With GFN1-xTB (tight binding), we obtain for ordered GaAs0.75P0.25 (P-43m) a bulk modulus K of 61 GPa.
Calculations on AgTa3 (Pm-3n) with PBEsol yield a volume of 17.4 Å3/atom.
Calculations on ZrSSe (P2/m) (on the lattice of SnSSe) with optB88-vdW yield a theoretical VBM–CBM gap of 0.41 eV. When ZrSSe (P-3m1) is measured, the band gap is 1.46 eV (single crystal, n-type, approximate).
With LDA, we obtain for InGaZnO4 (indium gallium zinc oxide) (R3m) (-3% [0001] uniaxial strain) an average transverse strain of 1.040 %.
Calculations on LiHAs2O6 (R32) with PBE+D3(BJ) (remark: doubtful) yield a theoretical VBM–CBM gap of 0.92 eV.
With PBE, we obtain for SiC (carborundum) (R-3m) a volume of 11.1 Å3/atom. Experiment gives SiC (51-layer polytype, R3m) a volume of 10.34 Å³/atom (diffraction).
Calculations on rocksalt sodium fluoride with PBEsol yield a bulk modulus K of 49 GPa. In the lab, it shows a bulk modulus of 48.3 GPa (298 K, ultrasonic pulse superposition).
Calculations on bcc cobalt metal with PBE yield a D(E) averaged from about 0.2 eV below to about 0.2 eV above EF of 1.490 states/eV per atom, a Fermi-surface average of vF of 3.250 10⁵ m/s, a spin polarization near EF of -80.09 % and a maximum atom-resolved spin moment of 1.829 μ_B. As measured, Co (Im-3m) has an ordered moment of 1.7 μB (film, for Co).
With RPBE, we obtain for thiospinel cobalt(II,III) sulfide a D(E) averaged from about 0.4 eV below to about 0.4 eV above EF of 0.733 states/eV per atom.
With GFN1-xTB (tight binding), we obtain for rutile (titanium(IV) oxide) (-0.75% equibiaxial strain in (001)) a volume of 9.2 Å3/atom. Experimentally, unstrained TiO2 (P42/mnm) has a volume of 10.38 Å³/atom (diffraction).
With PBEsol, we obtain for AlNi2O4 (Fd-3m) a net magnetization of 0.43 μB/atom.
With GFN1-xTB (tight binding), we obtain for Ge3Si2C (P3m1) (+1% equibiaxial strain in (11-20)) a D(E) averaged from about 0.2 eV below to about 0.2 eV above EF of 0.134 states/eV per atom, an energy relative to the unstrained structure of 0.899 meV atom⁻¹ and an avg. in-plane stress (+ = tension) of 0.717 GPa.
Calculations on Ru2CaSrO6 (P4/mmm) with revPBE (remark: doubtful) yield a net magnetization of 0.36 μB/atom.
Calculations on MoTiSr3O7 (I4mm) (ε_biax = +3% in the (100) plane, all other strains zero) with PBEsol yield a D(E) averaged from about 0.4 eV below to about 0.4 eV above EF of 0.245 states/eV per atom.
Calculations on ordered PbSi0.5Ge1.5 (P3m1) with r²SCAN yield a D(E) averaged from about 0.4 eV below to about 0.4 eV above EF of 0.268 states/eV per atom.
With PET-MAD-S 1.6 (machine-learned potential), we obtain for Y2GaBAs4 (Pm) a volume of 22.4 Å3/atom.
Calculations on AuAgPd2 (Fm-3m) with PBE yield a frequency of the lowest Γ-point optical mode (negative values denote imaginary frequencies) of 115.2 cm⁻¹.
With PBEsol, we obtain for W2CdMgO6 (Pmn2_1) (-3.6% equibiaxial strain in (010)) a lattice parameter a of 6.945 Å, a b-axis length of 5.661 Å, a lattice parameter c of 5.332 Å, a density ρ of 9.512 g/cm^3, an average nearest-neighbor distance of 1.993 Å and a shortest bond length from Mg to its first coordination sphere of 1.908 Å.
With MACE-MPA-0 (machine-learned potential), we obtain for Pd3CoSiGe3 (Pm) a bulk modulus K of 130 GPa.
With PBE, we obtain for double perovskite TiLa2MgO6 a volume of 12.5 Å3/atom. Experimentally, TiLa2MgO6 (P21/c) has a volume of 12.10 Å³/atom (diffraction).
Calculations on CsPbF3 (caesium lead fluoride) (I4/mcm) with SevenNet-0 (machine-learned potential) yield a formation energy of -2.52 eV per atom.
Calculations on SnBaO2Te (P4/mmm) with PBE (remark: doubtful) yield a D(E) averaged from about 0.2 eV below to about 0.2 eV above EF of 0.258 states/eV per atom.
Calculations on HfMgAs2 (I-42d) with rVV10 yield a conduction-band effective mass of 0.86 m_e.
With LDA, we obtain for Al2NiCo (P4/mmm) a theoretical VBM–CBM gap of 0.00 eV.